Computed values

r²SCAN+rVV10 gives P42/mnm GeO2(100) on P63/mmc BaAgP(10-10) a work per unit area to separate the interface into two free surfaces of 0.741 J m-2, a minimum atom–atom distance between film and substrate of 2.34 angstrom and a potential step due to the interface dipole of 2.22 eV. r²SCAN+rVV10 predicts that P6$_{3}$/mmc Nb$_{2}$GaC(0001) deposited on Fm$\bar{3}$m TiC(100) has a work per unit area to separate the interface into two free surfaces of 4.28 J m-2, a minimum atom–atom distance between film and substrate of 2.23 angstrom and a contact potential difference Φ(Nb$_{2}$GaC) − Φ(TiC) of 0.226 eV. r²SCAN+rVV10 with HSE06 band edges predicts that P-3m1 Nd2O3(0001) on Fd-3m Si(111) (remark: 4f levels left out) has a valence band offset (Nd$_{2}$O$_{3}$ relative to Si) of -3.62 eV and a conduction band offset (Nd$_{2}$O$_{3}$ relative to Si) of 0.539 eV. r²SCAN+rVV10 with HSE06 band edges predicts that the Cmme Pb$_{2}$OClF(010)/P4/nmm Ba$_{2}$OTe(001) heterojunction has a valence band offset (Pb$_{2}$OClF relative to Ba$_{2}$OTe) of -2.57 eV and a conduction band offset (Pb$_{2}$OClF relative to Ba$_{2}$OTe) of -1.65 eV. r²SCAN+rVV10 predicts that P6/mmm SrPd5(0001) on P63/mmc Zn(0001) has a work per unit area to separate the interface into two free surfaces of 3.13 J m-2, a minimum atom–atom distance between film and substrate of 2.55 angstrom and a contact potential difference Φ(SrPd$_{5}$) − Φ(Zn) of 0.922 eV. r²SCAN+rVV10 gives Fm-3m Pt(100) on I4/mmm Ca4As2O(001) (remark: this method failed a lab check: work of separation) a work per unit area to separate the interface into two free surfaces of 2.34 J m-2. r²SCAN+rVV10 predicts that P6$_{3}$/mmc C(0001) deposited on C2/m MgV$_{2}$O$_{6}$(001) (remark: this method failed a lab check: work of separation) has a work per unit area to separate the interface into two free surfaces of 0.290 J m-2. r²SCAN+rVV10 gives Pm$\bar{3}$m YMg(111) deposited on Fm$\bar{3}$m Ir(111) a work per unit area to separate the interface into two free surfaces of 4.20 J m-2, a minimum atom–atom distance between film and substrate of 2.71 angstrom and a contact potential difference Φ(YMg) − Φ(Ir) of -2.82 eV. r²SCAN+rVV10 gives Im$\bar{3}$m Li(100) deposited on Cmcm TiSi$_{2}$(010), lattice match 3 a minimum atom–atom distance between film and substrate of 2.47 angstrom and a contact potential difference Φ(Li) − Φ(TiSi$_{2}$) of -2.37 eV. r²SCAN+rVV10 predicts that P4/nmm Ba2OTe(001) on Fm-3m TmN(100) has a work per unit area to separate the interface into two free surfaces of 0.466 J m-2, a minimum atom–atom distance between film and substrate of 3.29 angstrom and a potential step due to the interface dipole of -0.222 eV. r²SCAN+rVV10 gives R$\bar{3}$m B$_{13}$C$_{2}$(0001) deposited on P6$_{3}$/mmc Cr$_{2}$AlC(0001) a work per unit area to separate the interface into two free surfaces of 5.25 J m-2, a minimum atom–atom distance between film and substrate of 2.12 angstrom and a contact potential difference Φ(B$_{13}$C$_{2}$) − Φ(Cr$_{2}$AlC) of 0.272 eV. When ZnV2O6 (C2/m) is measured, the bulk modulus is 129 GPa (monoclinic ambient phase, 300 K, high-pressure synchrotron powder XRD). r2SCAN meta-GGA predicts that brannerite-type zinc metavanadate has a bulk modulus K of 61 GPa. r²SCAN+rVV10 gives Pnma TiSi(001) deposited on P$\bar{3}$m1 CaMg$_{2}$Bi$_{2}$(0001) a minimum atom–atom distance between film and substrate of 2.63 angstrom and a potential step due to the interface dipole of 0.648 eV. r2SCAN meta-GGA gives the (001) surface of FeCo6Ga3 [P21/m] a work function of 4.55 eV. r²SCAN+rVV10 gives Bi(0001) on NaTaO3(001) (orthorhombic perovskite structure) an equilibrium interfacial distance d$_{0}$ of 2.68 angstrom. r²SCAN+rVV10 gives Cmcm NiB(110) deposited on R$\bar{3}$c AlF$_{3}$(11$\bar{2}$0) a minimum atom–atom distance between film and substrate of 2.11 angstrom and a potential step due to the interface dipole of -0.818 eV.